Crystal, Space group, System, Functional, Remark, Work function Φ [eV], measured
(100) orthorhombic HfMoN2 surface, No. 58, film 7.5 angstroms in thickness, DFT-PBEsol, -, 4.19, -
(111) cubic PdSb2 surface, No. 205, film 11.2 angstroms in thickness, DFT-PBE, -, 4.37, -
(10-10) trigonal Ta2VC3 surface, No. 164, film 5.4 angstroms in thickness, revPBE, -, 3.82, -
Li9Al4, C2/m, "(001) surface, 5.2 Å film", r2SCAN+D3(BJ), -, 2.84, -
HfC, -, "(001)-oriented slab, ≈12 Å thick, Hf → Nb substitution at the outermost Hf sites", DFT-r2SCAN, -, 3.56, -
(111) vacancy-ordered double perovskite Rb2WCl6 surface, No. 225, film 17.0 angstroms in thickness, r2SCAN+rVV10, -, 4.09, -
Zn, -, "(10-10)-oriented slab, ≈12 Å thick, Zn → Ag substitution at the outermost Zn sites", DFT (LDA), -, 5.16, -
(001) E-phase TiNiSi surface, -, film 10.5 angstroms in thickness, DFT (LDA), -, 4.17, -
(110) orthorhombic TiGeSi surface, No. 22, film 6.3 angstroms in thickness, DFT-r2SCAN, -, 4.73, -
(0001) rhombohedral Zr3CN surface, No. 148, film 21.1 angstroms in thickness, DFT-PBE, -, 4.14, -
ZnIn2S4, -, "point defect Se_S (next to 3 Zn) in a sheet, 1 out of 16", DFT-PBE, doubtful, 6.43, -
(110) tetragonal WGeSi surface, No. 107, film 6.9 angstroms in thickness, PW91, -, 4.34, -
VFe, -, "(110)-oriented slab, ≈10 Å thick, V → Al substitution at the outermost V sites", DFT-PBE, -, 4.69, -
(001) rocksalt TaC surface, -, film 11.1 angstroms in thickness, MS2, -, 3.58, "work function 4.3 eV ((001) face, experiment quoted from Aizawa)"
(100) orthorhombic RhCo surface, No. 59, film 6.5 angstroms in thickness, DFT (LDA), -, 4.89, -
WSi2, -, "(110)-oriented slab, ≈11 Å thick, W → Mo substitution at the outermost W sites", DFT-PBEsol, -, 4.30, -
SnSSe, -, "neutral Se vacancy in a sheet, 36-atom cell", DFT-PBE, -, 4.92, -
Nb4SiTe4, Pbam, "sheet, 2 layers", optB88-vdW, -, 4.98, -
(101) tetragonal CuO surface, No. 131, film 12.6 angstroms in thickness, DFT-PBEsol, -, 5.44, CuO (C2/c): work function 5.34 eV (photoemission)
D019 MoCo3, P63/mmc, "(10-10) surface, 13.3 Å film", DFT-PBE, -, 4.60, -
(001) Pd surface, -, film 21.3 angstroms in thickness, rVV10, -, 5.40, "Pd (Fm-3m): work function 4.96 eV (298 K, photoelectric)"
(100) monoclinic Au3CuSn4 surface, No. 12, film 16.1 angstroms in thickness, DFT-PBEsol, -, 4.60, -
(110) CrB-type ZrNi surface, -, film 6.3 angstroms in thickness, PW91, -, 2.30, -
(110) tetragonal FePt2Hg surface, No. 123, film 8.1 angstroms in thickness, DFT-r2SCAN, -, 4.76, -